Simulation summary

At the PBE+D3(BJ) level, monoclinic In2SeS (space group Cm) shows a length of lattice vector a of 16.59 Å, a unit cell dimension b of 3.958 Å, a cell parameter along the c axis of 6.855 Å, a ρ_calc of 5.080 g cm⁻³, an average nearest-neighbor distance of 2.569 Å and a conventional unit cell angle β of 98.36 degrees.
At the HSE06@PBE level, the (110) surface of zinc-blende SiGe (space group F-43m) (9.8 Å film, hydrogen-capped) shows a conduction band minimum below the vacuum level of 3.2 eV.
According to GGA-PBEsol, the (100) surface plane of tetragonal CuZrSiAs (space group P4/nmm) (thickness t = 3.6 Å) has an average nearest-neighbor distance of 2.453 Å, a vertical distance between the film's topmost and bottommost nuclei of 2.914 Å and a shortest interatomic contact of 2.348 Å.
According to PBE+D3(BJ), monoclinic BiSbTe3 (space group C2/m) has a length of lattice vector a of 7.498 Å, a unit cell dimension b of 4.329 Å and a cell parameter along the c axis of 20.10 Å.
At the MACE-MPA-0 (machine-learned potential) level, a sheet of Ga4In4Se5S3 shows an enthalpy of mixing from the two-dimensional end members In8Se5S3 and Ga8Se5S3 of the same structure type of 11.96 meV per atom.
At the GGA-PBEsol level, O_N (next to 3 Nb and 3 Zr) in hexagonal hafnium zirconium niobium nitride HfZr2NbN4 (space group P-6m2) (1 of 16 replaced) shows a ΔE_sub of -1.2 eV.
At the RPBE level, monoclinic tungsten hafnium tin sulfide W2HfSnS8 (space group C2/m) (remark: doubtful: it includes the strain energy of another functional's geometry) shows a ΔH_mix relative to WSnS4 (Imma) and WHfS4 (Imma) of -10.57 meV per atom.
According to r²SCAN, YGe2SbTe5 (space group P3m1) (remark: doubtful: it includes the strain energy of another functional's geometry) has a ΔH_f of -0.5 eV/atom.
According to r²SCAN, N_O (4-fold site) in monoclinic yttrium orthoniobate (6.25% N doping) has a length of lattice vector a of 7.060 Å, a unit cell dimension b of 11.03 Å, a cell parameter along the c axis of 5.061 Å, a d_avg (doped site to nearest atom) of 1.971 Å and a volumetric strain based on volume per atom of 0.640 %.
According to vdW-DF-C09, cubic In4AsN3 (space group Pm-3m) (remark: doubtful: it includes the strain energy of another functional's geometry) has a ΔH_mix relative to InN (Fm-3m) and InAs (Fm-3m) of 385.1 meV per atom.
According to PBE+D3, the (110) surface plane of tetragonal magnesium cadmium selenide MgCdSe2 (space group I-42d) (thickness t = 17.0 Å) has a computed band gap of 1.9 eV.
According to GGA-PBEsol, In_Al (next to 7 Al and 7 Co) in cubic Co-Al compound Co7Al9 (space group Pm-3m) (1 of 18 replaced) has a length of lattice vector a of 5.765 Å, a ⟨d⟩ from the doped site to its 14 NNs of 2.718 Å and a volumetric strain based on volume per atom of 2.039 %.
At the r²SCAN level, the (10-11) surface plane of rhombohedral GeSb2Se2Te2 (space group R-3m) (thickness t = 10.6 Å) shows a conduction band minimum below the vacuum level of 4.4 eV.
At the SevenNet-0 (machine-learned potential) level, the (010) surface plane of orthorhombic indium aluminum nitride InAlN2 (space group Pmn21) (thickness t = 5.9 Å) shows a specific surface energy of 2.7 J/m2.
At the r2SCAN+D3(BJ) level, As substituting for Te (site 1 of 4) in WSTe (space group P3m1) (1 in 12) shows a ΔE_sub of 0.4 eV.
At the rev-vdW-DF2 level, rhombohedral GeSb2Se4 (space group R3m) (remark: doubtful: the gap is so narrow that the bands may be inverted) shows a hole effective mass m_h* harmonically averaged over directions of 0.168 m0.
According to HSE06@PBE, cubic SbNa3 (space group Fm-3m) has a computed band gap of 1.1 eV. Experimentally, SbNa3 (hexagonal, Na3As type, P63/mmc) has a band gap of 1.1 eV (n-type).
At the GGA-PBEsol level, cubic hafnium tantalum carbide HfTa3C4 (space group P-43m) shows an electronic DOS in a window of about ±0.4 eV centered on the Fermi energy of 0.333 states/eV per atom, a Voigt–Reuss–Hill shear modulus of 80.94 GPa, a Young's modulus (Voigt–Reuss–Hill average) of 216.4 GPa, a highest Γ-point phonon frequency of the simulation cell of 757.0 1/cm and a ΔH_mix relative to HfC (F-43m) and TaC (F-43m) of -24.89 meV per atom.
At the r²SCAN level, α-tin(II) selenide (space group Pnma) (remark: doubtful: it includes the strain energy of another functional's geometry) shows a ΔH_f of -0.4 eV/atom. Measurements on it find a formation enthalpy of -92 kJ/mol (298 K).
At the GGA-PBE level, the (111) surface plane of fluorite-type iron disilicide (thickness t = 12.4 Å) shows a specific surface energy of 1.3 J/m2.
According to GGA-PBE, the (11-20) surface plane of rhombohedral Al2NP (space group R3m) (thickness t = 10.3 Å) has an ionisation energy of 5.0 eV.
At the r²SCAN level, the (100) surface plane of tetragonal strontium palladium arsenide SrPd2As2 (space group I4/mmm) (thickness t = 4.4 Å) shows a work function φ of 3.8 eV.
According to MACE-MPA-0 (machine-learned potential), the (010) surface plane of orthorhombic Co-Fe compound CoFe (space group Cmme) (thickness t = 7.9 Å) has a specific surface energy of 2.3 J/m2.
At the GGA-PBEsol level, keatite (silicon(IV) oxide) shows a computed direct band gap of 5.695 eV. When SiO2 (P42/mnm) is measured, the optical gap is 8.75 eV (single crystal, 290 K, optical absorption threshold).